Computed values

LDA gives Ca2FeH6 (Fm-3m) an enthalpy of formation of -0.75 eV per atom.

OFR2 gives palmierite-type strontium orthovanadate an enthalpy of formation of -2.98 eV per atom.

HSE06 gives ordered Ga1.5Al0.5NP (Amm2) an enthalpy of formation of -0.40 eV per atom.

PBEsol gives IrZnCuGa (F-43m) an enthalpy of formation of -0.10 eV per atom.

PBEsol predicts that Lu4 N1 O3 (Pm-3m) has an enthalpy of formation of -2.62 eV per atom.

HSE06 predicts that Mg1 Ni1 S2 (P-4m2) (remark: doubtful: it includes the strain energy of another functional's geometry) has an enthalpy of formation of -0.72 eV per atom.

MACE-MPA-0 (machine-learned potential) gives LuTa2Ge2 (I4/mmm) an enthalpy of formation of -0.44 eV per atom.

MS2 gives Au2 Ba1 Ca1 Mg1 (I-4m2) (remark: doubtful: it includes the strain energy of another functional's geometry) an enthalpy of formation of -0.54 eV per atom.

SCAN predicts that CoNiAs (P-62m) (remark: doubtful: it includes the strain energy of another functional's geometry) has an enthalpy of formation of -0.16 eV per atom.

PBEsol gives Cu1 Hf1 Pd1 Pt1 (I-4m2) an enthalpy of formation of -0.77 eV per atom.

mBEEF gives Co2 Sb1 Si1 Y1 (I4mm) an enthalpy of formation of -0.64 eV per atom.

PBEsol predicts that B1 Ga1 In2 Sb4 (Pmm2) has an enthalpy of formation of 0.16 eV per atom.

r2SCAN+SOC gives Cd2 K2 S1 Se2 (C2/m) (remark: doubtful: it includes the strain energy of another functional's geometry) an enthalpy of formation of -1.08 eV per atom.

r2SCAN+SOC gives Au2 Cu1 In2 Sn1 (P-4m2) an enthalpy of formation of -0.11 eV per atom.

r2SCAN gives Rb2InAlS4 (P2/m) an enthalpy of formation of -1.21 eV per atom.

HSE06 predicts that ordered Cd0.5Hg0.25Mg0.25Te (Pmm2) has an enthalpy of formation of -0.63 eV per atom.

MS-B86bl predicts that Au1 Cu1 In1 Pd1 (Pmmm) has an enthalpy of formation of -0.29 eV per atom.

PBEsol predicts that C1 Hf3 N3 Nb1 (Pmmm) has an enthalpy of formation of -1.51 eV per atom.

MACE-MPA-0 (machine-learned potential) gives In2SnGeS4 (P2/m) an enthalpy of formation of -0.35 eV per atom.

SOGGA gives ordered Ge0.8Si0.2 (C2/m) (remark: doubtful: it includes the strain energy of another functional's geometry) an enthalpy of formation of 0.01 eV per atom.

Experimentally, MgV2O6 (C2/m) has a formation enthalpy of -2202 kJ/mol (298 K). PBEsol gives MgV2O6 (magnesium metavanadate) (C2/m) an enthalpy of formation of -2.53 eV per atom.

HSE06 predicts that CdIn2GeSb4 (I-42m) has an enthalpy of formation of -0.12 eV per atom.

r2SCAN+SOC gives N2 Ta1 V1 (Pmm2) an enthalpy of formation of -1.29 eV per atom.

PET-OMat-S+D3(BJ) (machine-learned potential) gives Be2Al2Si2P5N (P1) an enthalpy of formation of -0.45 eV per atom.

PBEsol gives Bi1 Ga1 In3 P3 (Cm) an enthalpy of formation of -0.09 eV per atom.

vdW-DF-cx gives C2 Ge1 Sb1 Ti4 (P-6m2) (remark: doubtful: it includes the strain energy of another functional's geometry) an enthalpy of formation of -0.84 eV per atom.

PBEsol gives RbYIn2I6 (R3) an enthalpy of formation of -1.20 eV per atom.

TM gives W2MoNi (P4/mmm) an enthalpy of formation of 0.18 eV per atom.

When CuInS2 (I-42d) is measured, the formation enthalpy is -0.5744 eV/atom. WC predicts that CuAu-ordered copper indium sulfide (P-4m2) (remark: doubtful: it includes the strain energy of another functional's geometry) has an enthalpy of formation of -0.51 eV per atom.

r2SCAN+rVV10 predicts that ordered SnW0.5Mo0.5Te4 (P3m1) has an enthalpy of formation of -0.02 eV per atom.

BEEF-vdW gives Ag2 Cu1 Ge1 Te4 (I-42m) an enthalpy of formation of -0.06 eV per atom.

r2SCAN gives C2 Ta1 Ti1 (P4mm) an enthalpy of formation of -0.95 eV per atom.